Calculated properties

Q: What does DFT (PBEsol) give for triclinic Ca2MnCrF10 (P-1, no. 2) (at 6 GPa) (remark: doubtful: two programs disagree under PBEsol)?
A: The computed bandgap energy is 0.94 eV.

Task: estimate the hybrid DFT (HSE06) result for orthorhombic ScPt2Ge (Cmcm, no. 63).
Answer: computed bandgap energy 0.00 eV

Task: estimate the hybrid DFT (HSE06) result for hexagonal RuSn8 (P-62m, no. 189).
Answer: computed bandgap energy 0.00 eV

Task: estimate the optB88-vdW result for trigonal Pt3TeS3Se2 (P3m1, no. 156).
Answer: computed bandgap energy 0.00 eV

Task: estimate the hybrid DFT (HSE06) result for tetragonal TaCo8 (I4/mmm, no. 139) (without spin polarization).
Answer: computed bandgap energy 0.00 eV

Q: What does DFT (r2SCAN) give for orthorhombic Ta4TiPt3 (Cmmm, no. 65)?
A: The computed bandgap energy is 0.00 eV.

Q: What does QSGW give for tetragonal disodium oxide (P42/mnm, no. 136)?
A: The computed bandgap energy is 4.77 eV.

Q: What does hybrid DFT (HSE06) give for monoclinic Mg2SnCdSe4 (C2/m, no. 12) (-1.5% (010) biaxial strain)?
A: The computed bandgap energy is 0.85 eV.

Q: What does B3LYP give for stannite-type Cu2CdGeTe4 (+2.4% (001) biaxial strain)?
A: The computed bandgap energy is 0.82 eV.

Q: What does hybrid DFT (HSE06) give for Hg7STe6 (I-4m2)?
A: The computed bandgap energy is 0.00 eV.

Task: estimate the DFT (PBEsol) result for monoclinic C4H7BrINTe2 (Cc, no. 9).
Answer: computed bandgap energy 1.59 eV

Task: estimate the DFT (PBEsol) result for Au2GaSn2 (Cmc21) (+2.4% uniaxial strain along [010]).
Answer: computed bandgap energy 0.00 eV

Q: What does evGW0@PBEsol give for orthorhombic V2MoO8 (Cmm2, no. 35) (+2% (010) biaxial strain)?
A: The computed bandgap energy is 2.57 eV.

Task: estimate the GAM result for trigonal Ag2CrS2F (P-3m1, no. 164) (UUDD spin arrangement).
Answer: computed bandgap energy 0.75 eV

Task: estimate the DFT (PBEsol) result for Ba3N (Cmme).
Answer: computed bandgap energy 0.00 eV
Experiment gives Ba3N (P63/mcm) a band gap of 0 eV (metallic, no gap).

Q: What does DFT (PBEsol) give for trigonal Mg6SSeTe4 (P3m1, no. 156)?
A: The computed bandgap energy is 1.73 eV.

Task: estimate the HSE06@PBE result for monoclinic SnSi4C5 (Cm, no. 8).
Answer: computed bandgap energy 1.86 eV

Q: What does HISS+SOC give for rhombohedral Pb2Cd2SSe3 (R3m, no. 160)?
A: The computed bandgap energy is 1.23 eV.

Task: estimate the hybrid DFT (HSE06) result for monoclinic CoCu11 (C2/m, no. 12) (+1.5% (010) biaxial strain).
Answer: computed bandgap energy 0.00 eV

Q: What does hybrid DFT (HSE06) give for orthorhombic RuCo2CuNiAl5 (Amm2, no. 38)?
A: The computed bandgap energy is 0.00 eV.

Q: What does evGW@r²SCAN give for tetragonal LaBi2O4I (P4/mmm, no. 123)?
A: The computed bandgap energy is 2.47 eV.

Task: estimate the hybrid DFT (HSE06) result for In5Al3P4Sb4 (R3m) (+1.6% biaxial strain in the (0001) plane, other dimensions held).
Answer: computed bandgap energy 0.16 eV

Task: estimate the hybrid DFT (HSE06) result for kesterite Cu2ZnGeTe4 (at 4.5 GPa).
Answer: computed bandgap energy 0.64 eV

Task: estimate the hybrid DFT (HSE06) result for B2AsP (P-4m2).
Answer: computed bandgap energy 1.55 eV

Task: estimate the hybrid DFT (HSE06) result for tetragonal Ta5VCr2 (I4/mmm, no. 139) (+4.5% (110) biaxial strain).
Answer: computed bandgap energy 0.00 eV

Q: What does M05-2X give for La2PbI2 (R-3m)?
A: The computed bandgap energy is 2.75 eV.

Q: What does hybrid DFT (HSE06) give for rhombohedral HfCoNiSi3 (R3m, no. 160) (+1% (0001) biaxial strain)?
A: The computed bandgap energy is 0.00 eV.

Task: estimate the OFR2 result for Zr3Ga4 (Immm).
Answer: computed bandgap energy 0.00 eV

Task: estimate the r²SCAN+D3(BJ) result for trigonal V2ReS4Se2 (P3m1, no. 156).
Answer: computed bandgap energy 0.00 eV

Q: What does PBEsol+DMFT give for tetragonal BaLaMn2S5 (P4/mmm, no. 123) (+0.75% (001) biaxial strain)?
A: The computed bandgap energy is 0.00 eV.

Q: What does DFT (LDA) give for monoclinic C12H8AuN5O3 (C2, no. 5)?
A: The computed bandgap energy is 1.14 eV.

Q: What does hybrid DFT (HSE06) give for orthorhombic La2Cu2O5 (Pbam, no. 55) (-0.8% (100) biaxial strain)?
A: The computed bandgap energy is 0.00 eV.